* TiSiO4 (titanium orthosilicate) [Pmc21]: r²SCAN volume 13 Å³ per atom
* Cu2ZnSiS2Te2 [C2], -0.75% biaxial strain in the (001) plane: HSE computed smallest direct gap 1.796 eV, energy relative to the unstrained cell 0.786 meV/atom, mean in-plane stress, positive in tension -0.758 GPa
* CdHgSe4Zn2 [R3m]: r2SCAN+D3(BJ)-ATM hole mass (harmonic mean over directions) 0.203 m_e
* AlCuZn2 [Pmm2]: OFR2 volume 13 Å³ per atom
* AlGaN2 [R-3m]: r²SCAN lattice constant a 2.920 Å, lattice constant c 28.66 Å, density 5.871 g/cm³, mean distance to the nearest neighbour 2.056 Å, shortest distance from Al to its first shell of neighbours 2.035 Å, longest distance from Al to its first shell of neighbours 2.047 Å
* Cu4Sn [I4/m]: optB88-vdW volume 14 Å³ per atom
* Hf2RhNi [P4/mmm]: MS-PBEl density of states within about 0.2 eV of the Fermi level 0.938 states/eV per atom
* SeTe2 [R3m], -2.4% biaxial strain in the (0001) plane: HSE06+D3(BJ) computed smallest direct gap 1.079 eV
* PtAl4Ga [P4/mmm]: PET-OMat-S (machine-learned potential) elastic constant C44 56.38 GPa, Poisson's ratio (Hill average) 0.288, longitudinal speed of sound in a polycrystal 5.037 km/s, transverse speed of sound in a polycrystal 2.746 km/s, elastic Debye temperature 348.1 K
* Al5As4In2P3 [R3m], +1% biaxial strain in the (0001) plane: PET-OMAD-S (machine-learned potential) energy relative to the unstrained cell 2.096 meV/atom, mean in-plane stress, positive in tension 1.418 GPa
* AlC2KO6 [R-3]: r²SCAN lowest optical phonon at the zone centre (negative if imaginary) 131.2 cm⁻¹, mean lattice thermal conductivity at 300 K 5.507 W/(m K), lattice thermal conductivity across the c axis at 300 K 7.359 W/(m K), lattice thermal conductivity along the c axis at 300 K 1.802 W/(m K), mean lattice thermal conductivity at 300 K with a single isotope of each element 5.536 W/(m K)
* HfO8Zn6 [Fm-3m]: PBEsol+U static permittivity 26
* Ti3Te [P63/mmc]: OFR2 density of states within about 0.2 eV of the Fermi level 1.258 states/eV per atom, energy relative to the Pm-3n structure 77.35 meV/atom
* Ca2Ga4Sr [Immm], +1.2% biaxial strain in the (001) plane: PET-OMAD-S (machine-learned potential) lowest optical phonon at the zone centre (negative if imaginary) 66.27 cm⁻¹
* CdO (cadmium monoxide) [Pm-3n]: r2SCAN+D3(BJ)-ATM volume 20 Å³ per atom [experiment: CdO (Fm-3m): volume = 12.94 Å³/atom (diffraction)]
* CaSeSrTe [R3m]: PBEsol+D3(BJ) computed band gap 1.6 eV
* Cu2NaSe2Tl [P-3m1]: HSE computed band gap 0.9 eV
* CsCuNa4O2Se [P4/mmm]: MACE-MPA-0 (machine-learned potential) volume 24 Å³ per atom
* Si2TiZr [P21/m]: GGA-PBEsol bulk modulus 152 GPa
* full-Heusler Ru2SnZr, -0.5% biaxial strain in the (001) plane: rev-vdW-DF2 (remark: without LO-TO splitting) top optical phonon 206 cm⁻¹
* CaPtZn2 [P4/mmm]: MACE-MPA-0 (machine-learned potential) (remark: without LO-TO splitting) top optical phonon 235 cm⁻¹
* AuMoV2 [P4/mmm]: RPA@r2SCAN energy of formation -0.1 eV per atom
* Al2HfO6Sr [R3]: GGA-PBEsol lowest optical phonon at the zone centre (negative if imaginary) 145.9 cm⁻¹, mean electronic relative permittivity 4.060, long-wavelength refractive index (mean over directions) 2.015, birefringence (extraordinary less ordinary index) -0.053
* Fe3ZnC [Pm-3m]: r2SCAN+rVV10 volume 11 Å³ per atom